Q: What does hybrid DFT (HSE06) give for Cu2AlS3 (Cm)?
A: The volume per atom is 18.4 Å^3/atom.

Task: estimate the DFT (r2SCAN) result for SrAgGe3 (Fmm2).
Answer: volume per atom 21.9 Å^3/atom

Task: estimate the Stillinger-Weber (force field) result for HgCdSe2 (P3m1).
Answer: volume per atom 27.9 Å^3/atom

Task: estimate the r2SCAN+D3(BJ) result for arsenic selenide (As2Se3) (C2/m).
Answer: volume per atom 24.1 Å^3/atom
Measurements on it find a volume of 23.13 Å³/atom (diffraction).

Q: What does rigid-ion Morse (force field) give for GdScO3 (Pnma) (+2% uniaxial strain along [100])?
A: The volume per atom is 12.8 Å^3/atom.
When unstrained GdScO3 (Pnma) is measured, the volume is 12.47 Å³/atom (diffraction).

Task: estimate the DFT (r2SCAN) result for gray tin (tin).
Answer: volume per atom 35.4 Å^3/atom
When it is measured, the volume is 34.19 Å³/atom (diffraction).

Q: What does AM05 give for AgIn (P4/nmm)?
A: The volume per atom is 20.4 Å^3/atom.

Q: What does r2SCAN+D3(BJ) give for HfTi3O8 (P2/m)?
A: The volume per atom is 10.8 Å^3/atom.